DFT results

## silica (SiO2) (No. 141), pressurized to 4 GPa
vdW-DF results
volume: 8.9 Å³ per atom
experiment: SiO2 (P3221) at ambient pressure: volume 12.58 Å³/atom (298 K, diffraction)

## cubic strontium zirconate (No. 221), pressurized to 4.5 GPa
rVV10 results
volume: 14.2 Å³ per atom
experiment: SrZrO3 (Pnma) at ambient pressure: volume 13.79 Å³/atom (diffraction)

## ordered NiGe0.25Si0.75 (No. 6), (010) in-plane biaxial strain of -1.2%
GGA-PBE results
volume: 12.5 Å³ per atom

## magnesium titanate (MgTiO3) (No. 12)
r²SCAN results
volume: 11.5 Å³ per atom
experiment: MgTiO3 (R-3): volume 10.26 Å³/atom (diffraction)

## aluminum nitride (AlN) (No. 194), pressurized to 1.5 GPa
r2SCAN+rVV10 results
volume: 14.5 Å³ per atom
experiment: AlN (P63mc) at ambient pressure: volume 10.43 Å³/atom (diffraction)

## InGa3N4 (P-4m2)
PET-MAD-S 1.6 (machine-learned potential) results
volume: 12.3 Å³ per atom

## SnGeSi2O8 (Imm2), +1.5% uniaxial strain along [010]
optB88-vdW results
volume: 9.7 Å³ per atom

## ordered In0.5Al0.5As0.25Sb0.75 (No. 44), pressurized to 1 GPa
r²SCAN results
volume: 24.5 Å³ per atom

## WMoS4 (P-6m2), +2.4% uniaxial strain along [0001]
optB88-vdW results
volume: 18.9 Å³ per atom

## ordered NbAs0.5P0.5 (No. 44)
GGA-PBEsol results
volume: 16.3 Å³ per atom

## ordered Na0.5Li0.5Se (No. 156)
r²SCAN results
volume: 22.6 Å³ per atom

## Co3Mn (No. 166)
MEAM (force field) results
volume: 11.2 Å³ per atom